Computed values

When Cu4AgPt3 (space group Pmm2, orthorhombic) (-3% [010] uniaxial strain) is calculated with r2SCAN+D3(BJ)-ATM (remark: doubtful), the strain energy E_s is 2.241 meV per atom. We ran DFT-HSE06 on Ga2Ir4Mg4SiGe (space group I4mm, tetragonal) and found that its calculated VBM–CBM gap is 0.00 eV. We ran DFT-HSE06 on AlGa4CuTe8 (space group P-42m, tetragonal) (+1.5% [001] uniaxial strain) and found that its V/N is 30.6 Å³/atom. We ran BEEF-vdW on C20H18N4 (space group P-1, triclinic) and found that its formation energy from the elements is -0.03 eV atom⁻¹. We ran MN12-SX on YNa2KCl6 (space group R3, rhombohedral) (biaxial ε_∥ = -3%, (0001) plane) and found that its calculated VBM–CBM gap is 6.30 eV. We ran DFT-r2SCAN on Cu2MnGaSe4 (space group I-42m) (remark: doubtful: it includes the strain energy of another functional's geometry) and found that its formation energy from the elements is -0.56 eV atom⁻¹. We ran PET-OMat-S (machine-learned potential) on PdAuMn (space group I4mm, tetragonal) (remark: not the ground state) and found that its lowest zone-centre optic mode frequency (negative when imaginary) is 118.0 cm⁻¹. When C12H16Cl2AuN4O2 (space group P-1, triclinic) (biaxial ε_∥ = +0.8%, (001) plane) is calculated with rVV10 (remark: doubtful: the average over energy may be far from the value at the Fermi level itself, and can even change the other way), the density of states within about 0.4 eV of the Fermi energy is 0.074 states/eV per atom. When Sn4Ge10SiC (space group P1) (-2.25% biaxial strain in the (001) plane) is calculated with DFT-PBEsol, the calculated VBM–CBM gap is 0.00 eV. When Cu4Ti3 (space group I4/mmm, tetragonal) (biaxial ε_∥ = +2.4%, (001) plane) is calculated with DFT-PBEsol, the density of states within about 0.2 eV of the Fermi energy is 0.544 states/eV per atom, the electron spin polarization in an energy window around E_F is 3.95 %, the maximum spin magnetic moment on a single atom is 0.211 μB and the strain energy E_s is 9.708 meV per atom. In the lab, unstrained Cu4Ti3 (I4/mmm) shows an ordered moment of 0.17 μB (single crystal, for Ti, 5 K, single-crystal neutron diffraction). When C4H10N2O4 (space group Pccn) (-1% biaxial strain in the (010) plane) is calculated with rVV10, the strain energy E_s is 0.173 meV per atom and the average in-plane normal stress (+ tensile, − compressive) is -0.322 GPa. We ran DFT-HSE06 on Al2Co3W3 (space group R32, rhombohedral) and found that its density of states within about 0.2 eV of the Fermi energy is 0.609 states/eV per atom. When ZrTa2S2Se4 (space group P3m1, trigonal) is calculated with MS0, the density of states within about 0.2 eV of the Fermi energy is 0.583 states/eV per atom. When Rb2NaBi (space group P63/mmc) is calculated with PET-MAD-S 1.6 (machine-learned potential), the lowest zone-centre optic mode frequency (negative when imaginary) is 30.54 cm⁻¹. When Al2Ag2NiRhTi2 (space group Fmm2, orthorhombic) is calculated with DFT-PBEsol, the calculated VBM–CBM gap is 0.00 eV. When CaCuTe2 (space group P4/mmm) is calculated with TPSS, the formation energy from the elements is -0.59 eV atom⁻¹.